Calculated properties

B32 lithium aluminide, +1% uniaxial strain parallel to [001]
functional: PBE
density: 1.752 g cm⁻³
average nearest-neighbor distance ⟨d$_{NN}$⟩: 2.754 angstrom
min. Li–1NN distance: 2.754 angstrom
distance from Li to its farthest first-shell neighbor: 2.754 angstrom
average Poisson strain: -0.382 %
experiment: unstrained LiAl (δ, cubic, Fd-3m): density 1.725 g/cm³

Mo1 Se4 V1 [P-6m2, hexagonal]
functional: PBE
magnetization M: 0.2 μ_B/atom

BiVTe4 [P-6m2]
functional: PBE+D3(BJ)
cell parameter a: 3.631 angstrom
cell length c: 14.25 angstrom
density: 7.861 g cm⁻³
average nearest-neighbor distance ⟨d$_{NN}$⟩: 2.927 angstrom

orthorhombic lanthanum orthotantalate
functional: r2SCAN
average volume per atom: 14 A^3/atom
experiment: volume 13.61 Å³/atom (diffraction)

Al8P7As [Pmm2]
functional: PBE0@PBE
computed band gap: 2.9 eV

In2GeGa2Te5 [R3m], -0.5% biaxial strain in the (0001) plane
functional: PBEsol
ε$_{zz}$ (z normal to the (0001) plane): 0.570 %

ordered In$_{0.75}$Al$_{0.25}$As [Cm, monoclinic], under +1.5% shear between [001] and [010]
functional: LDA
average nearest-neighbor distance ⟨d$_{NN}$⟩: 2.516 angstrom
min. As–1NN distance: 2.437 angstrom
distance from As to its farthest first-shell neighbor: 2.628 angstrom

ordered W$_{0.5}$Mo$_{0.5}$O$_{3}$ [P4cc, tetragonal], biaxially strained by -1.5% in the (100) plane, cell otherwise fixed
functional: CHGNet 0.3.0 (machine-learned potential)
lowest q = 0 optical phonon frequency ν$_{opt}$ (minus sign if imaginary): -175.9 cm⁻¹

Ag3 Au2 Cu3 [P4mm, tetragonal]
functional: EAM (force field)
lowest q = 0 optical phonon frequency ν$_{opt}$ (minus sign if imaginary): 74.68 cm⁻¹

ordered InP$_{0.25}$As$_{0.5}$Sb$_{0.25}$ [I-42m, tetragonal]
functional: PBEsol
Hill-averaged shear modulus G$_{H}$: 25.87 GPa
modulus of elasticity (Hill average): 66.98 GPa
stiffness matrix element C11: 77.26 GPa
stiffness matrix element C12: 42.78 GPa
stiffness matrix element C13: 43.18 GPa
stiffness matrix element C33: 76.08 GPa

Al1 Na1 Te2 [I4/mcm, tetragonal], -1.5% (001) biaxial strain
functional: PBEsol
conduction-band effective mass: 0.28 m_e

Nb1 O6 Pb2 Ti1 [P4/mmm, tetragonal]
functional: PBEsol
density: 8.556 g cm⁻³
average nearest-neighbor distance ⟨d$_{NN}$⟩: 2.130 angstrom
cell parameter a: 3.984 angstrom
cell length c: 7.963 angstrom
Pb-site bond length averaged over the 12 nearest neighbours: 2.819 angstrom

BaPbTi2O6 [P4/mmm], +1% biaxial strain in the (110) plane
functional: MACE-MPA-0+D3(BJ) (machine-learned potential)
E$_{strain}$: 2.741 meV atom⁻¹
half-trace of the in-plane stress tensor (compression negative): 3.427 GPa

Co1 Na2 O4 Ru1 [C2/m, monoclinic], +1.6% (100) biaxial strain
functional: PBE
average volume per atom: 11 A^3/atom

S2 Se2 Ta1 W1 [P3m1, trigonal], +0.5% (0001) biaxial strain
functional: PBE+D3(BJ)
ε$_{zz}$ (z normal to the (0001) plane): -0.132 %

Y1 Zn2 [Fd-3m, cubic]
functional: MACE-MPA-0 (machine-learned potential)
formation energy from the elements: -0.4 eV per atom
experiment: Y1 Zn2 (Imma): formation enthalpy -143.8 kJ/mol (powder, 298 K, zinc vapour pressure by dew point)